Computed values

Ag2InBS4 (space group I-4); DFT-HSE06; atomic volume 20.3 Å³/atom
Au3In (space group Pmm2); DFT-PBEsol; atomic volume 18.1 Å³/atom [observed: Au3In (Pmmn): volume 17.98 Å³/atom (diffraction)]